Calculated properties

compound, space group, case, method, result, experiment
ClBr, "P21/c, #14", -, PET-OMAD-S+D3(BJ) (machine-learned potential), min. optical phonon freq. at Γ (imag. as negative) 11.79 cm⁻¹, -
RbSc2Cl7, "Cmmm, #65", -, r2SCAN+D3(BJ)-ATM, min. optical phonon freq. at Γ (imag. as negative) 46.36 cm⁻¹; average ε∞ 3.470; direction-averaged n(0) 1.863, -
HfTiVN3, "P3m1, #156", (0001) in-plane biaxial strain of -1.6%, r2SCAN meta-GGA, min. optical phonon freq. at Γ (imag. as negative) 139.5 cm⁻¹, -
CsAuCl6, "R-3, #148", -, PET-MAD-S 1.6 (machine-learned potential), min. optical phonon freq. at Γ (imag. as negative) 41.41 cm⁻¹, -
TiTa4Mo, "C2/m, #12", "+1.5% uniaxial deformation along [100], cell otherwise fixed", DFT (PBEsol), min. optical phonon freq. at Γ (imag. as negative) 99.86 cm⁻¹, -
ZrInZn2, "P4/mmm, #123", -, DFT (PBEsol), min. optical phonon freq. at Γ (imag. as negative) 107.4 cm⁻¹; e-ph resistivity at 300 K (I ∥ ab) 15.12 μΩ-cm; c-axis ρe-ph at 300 K 13.79 μΩ-cm; electron-phonon interaction constant lambda 0.242; electronic MFP λe (T = 300 K) 12.85 nm, -
CaAl2Ge2, "P-3m1, #164", -, SevenNet-0 (machine-learned potential), min. optical phonon freq. at Γ (imag. as negative) 32.77 cm⁻¹, -
MgCdZnO3, "R3m, #160", -, HSE06 hybrid DFT, min. optical phonon freq. at Γ (imag. as negative) 61.12 cm⁻¹, -
Mg3HgS2Se2, "R3m, #160", keeping the Cd3HgS2Se2 lattice, DFT (PBEsol), min. optical phonon freq. at Γ (imag. as negative) 29.63 cm⁻¹, -
Cu4Al3, Immm, -, r2SCAN meta-GGA, min. optical phonon freq. at Γ (imag. as negative) 115.8 cm⁻¹, -
Mg3AgCu2, P-3m1, -, PET-OMat-S (machine-learned potential), min. optical phonon freq. at Γ (imag. as negative) 83.26 cm⁻¹, -
In4AlAs5, "R3m, #160", -, PET-OMAD-S (machine-learned potential), min. optical phonon freq. at Γ (imag. as negative) 31.18 cm⁻¹; directionally averaged lattice thermal conductivity κL at 300 K 13.42 W/m-K; κph(300 K) perpendicular to the c axis 15.15 W/m-K; average lattice thermal conductivity of the isotopically pure crystal at 300 K 13.44 W/m-K, -
Cs2Ge2BrCl5, "Cm, #8", -, DFT (PBEsol), min. optical phonon freq. at Γ (imag. as negative) -87.75 cm⁻¹; average ε∞ 3.916; direction-averaged n(0) 1.979, -
GaBrI2, "C2/m, #12", at a pressure of 4.5 GPa, rVV10, min. optical phonon freq. at Γ (imag. as negative) 23.27 cm⁻¹, -
MgCdGe2P3As, "P1, #1", +3% [010] uniaxial strain, DFT (PBEsol), min. optical phonon freq. at Γ (imag. as negative) 66.63 cm⁻¹, -
MgAgZn2, I4/mmm, -, r2SCAN meta-GGA, min. optical phonon freq. at Γ (imag. as negative) 113.9 cm⁻¹; e-ph resistivity at 300 K (I ∥ ab) 6.263 μΩ-cm; c-axis ρe-ph at 300 K 11.19 μΩ-cm; electron-phonon interaction constant lambda 0.351; electronic MFP λe (T = 300 K) 15.70 nm, -
HfTa2V3C6, "P4/mmm, #123", -, DFT (PBEsol), min. optical phonon freq. at Γ (imag. as negative) 91.14 cm⁻¹, -
Cu2ZrBi2, P-3m1, -, DFT (PBEsol), min. optical phonon freq. at Γ (imag. as negative) 57.76 cm⁻¹, -
Ruddlesden-Popper Sr2TiO4, I4/mmm, +1% biaxial strain in the (110) plane, PET-OMAD-S (machine-learned potential), min. optical phonon freq. at Γ (imag. as negative) 104.8 cm⁻¹; directionally averaged lattice thermal conductivity κL at 300 K 4.536 W/m-K; κph(300 K) perpendicular to the c axis 5.261 W/m-K; c-axis component of the lattice thermal conductivity tensor at 300 K 3.086 W/m-K; average lattice thermal conductivity of the isotopically pure crystal at 300 K 4.547 W/m-K, "Sr2TiO4 (I4/mmm): thermal conductivity = 2.9 W/(m K) (film, 200 nm, along c, 295 K, time-domain thermoreflectance)"
L12 Ni3Fe, Pm-3m, -, HISS, min. optical phonon freq. at Γ (imag. as negative) 218.3 cm⁻¹, -
Al5P3Sb2, "R3m, #160", -, DFT (PBEsol), min. optical phonon freq. at Γ (imag. as negative) 40.45 cm⁻¹, -
zincblende SiGe, "F-43m, #216", (110) in-plane biaxial strain of -1.2%, DFT (PBEsol), min. optical phonon freq. at Γ (imag. as negative) 410.6 cm⁻¹; directionally averaged lattice thermal conductivity κL at 300 K 110.6 W/m-K; average lattice thermal conductivity of the isotopically pure crystal at 300 K 148.7 W/m-K, -
LuRhAu2, "P4/mmm, #123", -, HISS, min. optical phonon freq. at Γ (imag. as negative) 97.21 cm⁻¹, -
Hf2N2S, "I4/mmm, #139", -, DFT (PBEsol), min. optical phonon freq. at Γ (imag. as negative) 26.81 cm⁻¹, -
Ba2Sn3O8, "C2/m, #12", (001) in-plane biaxial strain of -0.75%, r2SCAN meta-GGA, min. optical phonon freq. at Γ (imag. as negative) 92.80 cm⁻¹, -
K2InGaH4, "Amm2, #38", -, DFT (PBEsol), min. optical phonon freq. at Γ (imag. as negative) 73.99 cm⁻¹, -
In2BiSe, "R-3m, #166", keeping the In2BiTe lattice, HSE06 hybrid DFT, min. optical phonon freq. at Γ (imag. as negative) 13.30 cm⁻¹, -
Ba2CaWO6, C2/m, +1% uniaxial strain along [001], DFT (PBEsol), min. optical phonon freq. at Γ (imag. as negative) 41.79 cm⁻¹; average ε∞ 4.582; direction-averaged n(0) 2.140, -
AlBP2, R3m, at 8 GPa, PET-OMat-S+D3(BJ) (machine-learned potential), min. optical phonon freq. at Γ (imag. as negative) 139.3 cm⁻¹, -
Ti2Rh2Co3Ni, "Fmmm, #69", "+2.4% uniaxial deformation along [001], cell otherwise fixed", r2SCAN meta-GGA, min. optical phonon freq. at Γ (imag. as negative) 99.47 cm⁻¹, -
Sr2ZnAl7, "P-4m2, #115", -, DFT (PBEsol), min. optical phonon freq. at Γ (imag. as negative) 57.26 cm⁻¹; e-ph resistivity at 300 K (I ∥ ab) 13.72 μΩ-cm; electron-phonon interaction constant lambda 0.281; electronic MFP λe (T = 300 K) 12.67 nm, -
MgPbF6, "Fm-3m, #225", -, r2SCAN meta-GGA, min. optical phonon freq. at Γ (imag. as negative) -58.07 cm⁻¹; average ε∞ 2.048; direction-averaged n(0) 1.431; ne − no 0.000, -